At the EAM (force field) level, B2 CuPd (space group Pm-3m) shows a cell volume per atom of 13.7 Å³/atom. Measurements on it find a volume of 13.34 Å³/atom (diffraction).
According to r2SCAN, Bi2IrCoO6 (space group P4mm) has a net magnetization of 0.36 Bohr magnetons per atom.
At the revPBE level, BrCoPRb (space group Cc) shows a DOS within ~0.2 eV of EF of 0.113 states/eV per atom, a spin polarisation of the electronic states near the Fermi level of -50.10 % and a maximum local spin moment of 1.640 μB.
At the PET-OMat-S (machine-learned potential) level, AlFe2Si (space group Fm-3m) shows a longitudinal sound velocity vl (polycrystalline) of 7.535 km/s, a polycrystalline shear wave velocity of 4.246 km/s and a Debye temperature from elastic wave velocities of 632.4 K.
At the SevenNet-0 (machine-learned potential) level, CaF2-type cobalt disilicide ((001) biaxial strain, ε = -3%) shows a cell volume per atom of 12.8 Å³/atom. Measurements on unstrained CoSi2 (Fm-3m) find a volume of 12.87 Å³/atom (diffraction).
At the rev-vdW-DF2 level, 1T-titanium disulphide (space group P-3m1) shows a unit-cell parameter a of 3.386 Å, a lattice constant c of 5.652 Å, a crystal density of 3.314 g/cm³ and an avg. NN distance rNN of 2.420 Å. When it is measured, a = 3.407, c = 5.695 Å (CdI2 type, single crystal, X-ray diffraction) and the density is 3.27 g/cm³ (C6).
According to PBEsol, AlAsBN (space group R3m) ((0001) biaxial strain, ε = -1.5%) has a cell volume per atom of 12.1 Å³/atom.
According to r2SCAN, MoTa (space group R-3m) ((0001) biaxial strain, ε = +1.5%) has a DOS within ~0.2 eV of EF of 0.782 states/eV per atom and a mean in-plane stress (negative in compression) of 4.602 GPa.